CaTeO3 in P21 by a photodiode's simulation (drift-diffusion, with HSE06's gap and AMSET on r2SCAN's bands) → photodiode bandwidth 0.26 GHz, bandwidth-efficiency product 0.13 GHz, saturation current density 110.5 A/cm², quantum efficiency at 266 nm 50 %
(001)-oriented CaGeSe2 surface in Pm by r²SCAN (remark: may be polar) → surface energy 0.5 J/m2
HgGeSe in Cmme by r2SCAN+rVV10 → magnetic moment 0.0 μB/atom
antiperovskite Ba3SnO in Pm-3m by r2SCAN+rVV10 → transmittance of daylight through a film 200 nm thick 0.00 %, plasmonic quality −ε1/ε2 at 555 nm 0.00, reflectance at 555 nm 39 %, contrast of the reflectance between polarisations at 555 nm 0 points
CeZnGe in P63/mmc by r²SCAN → formation energy -0.7 eV/atom
(021)-oriented Ba2CdAsP surface in Cmc21 by r²SCAN → surface energy 0.6 J/m2
Y4C2F in Imma by Boltzmann equation in the hybrid HSE06 (remark: without scattering by electrons; metallic, and in good metals electrons carry most of the heat; the lattice part leaves out scattering by electrons, so may be too high) → ratio of the best direction's lattice thermal conductivity to the worst's at 300 K by the Boltzmann equation in HSE06 1.16, lattice thermal conductivity in its worst direction at 300 K by the Boltzmann equation in HSE06 1.52 W/(m K), mean lattice thermal conductivity in HSE06 at 300 K 1.64 W/(m K)
trigonal Te in P3121 by r2SCAN+rVV10 → shear modulus 16 GPa, Young's modulus 39 GPa [experiment: shear modulus 16.7 GPa (A8), Young's modulus 41 GPa]
(221)-oriented Mg6Pt surface in Cmcm by r²SCAN → work function 3.7 eV
LiLa2RuO6 in P21/c by r²SCAN → depth of absorption at 30.4 nm by TDDFT 18.2 nm, depth of absorption at 58.4 nm by TDDFT 7.3 nm, reflectance at 30.4 nm by TDDFT 1.83 %, reflectance at 58.4 nm by TDDFT 8.5 %
(01-12)-oriented Fe5Sn surface in P-3m1 by r2SCAN+rVV10 → surface energy 2.1 J/m2
CaB2O4(I) by r²SCAN → density 2.72 g/cm³, energy above competing phases 17 meV/atom, cohesive energy 6.58 eV/atom [experiment: density 2.7 g/cm³ (orthorhombic)]
HfGa4C4 in P-3m1 by r2SCAN, with independent particles → film's extinction coefficient k at 365 nm 0.88, film's refractive index n at 365 nm 3.45
eta carbide (Fe2C) by OFR2 → volume 9 Å³/atom
PtIrO4 in Cmmm by r²SCAN (remark: the magnetic order is undecided) → largest atomic moment 0.38 μB, magnetisation 0.00 T, size of the spin polarisation at Fermi level 0.00 %, lead of parallel spins over the best other order -3 meV per magnetic atom
Nd2IrAg in P21/m, wavelength: 300, thickness: 10 by r²SCAN → least plasma energy over polarisations 3.39 eV, ratio of the second-greatest to the greatest of the three principal plasma energies 0.92, reflectance at 300 nm 48 %, plasmonic quality −ε1/ε2 at 300 nm 0.311, lightness L* 76, redness a* -1
Mg2Ni3Zn in P63/mmc by r²SCAN → volume 13 Å³/atom
(0001)-oriented NaSn4Se8 surface in R-3m by r2SCAN+rVV10 → work function 3.7 eV
CaBeO2 in P3121 by r²SCAN → lattice thermal conductivity in its best direction at 300 K by the Boltzmann equation in r2SCAN 10.59 W/(m K)
Ca2PO3N in Pnma by HSE06 → calculated band gap 5.5 eV
CaAl2SiN4 in I-42m, temperature: 300 by HSE06 → lattice thermal conductivity in its best direction at 300 K by the Boltzmann equation in HSE06 43.97 W/(m K), mean lattice thermal conductivity with one isotope of each element at 300 K by the Boltzmann equation in HSE06 40.40 W/(m K), share of the heat-carrying phonons' scattering that is by four-phonon collisions at 300 K by the Boltzmann equation in HSE06 4.9 %, free path beyond which half of the heat is carried at 300 K by the Boltzmann equation in HSE06 103.0 nm, lattice thermal conductivity along a at 300 K by the Boltzmann equation in HSE06 43.97 W/(m K), lattice thermal conductivity along b at 300 K by the Boltzmann equation in HSE06 43.97 W/(m K)
L10 PdZn in P4/mmm by r2SCAN, from the optical spectrum → plasma energy of the free electrons 7.43 eV
PS2 in P21, (21-2) surface by r2SCAN+rVV10 → surface energy 0.2 J/m2
NdS2 in P21/c by r2SCAN+rVV10 → volume 22 Å³/atom [experiment: NdS2 (P4/nmm): volume 21.65 Å³/atom (diffraction)]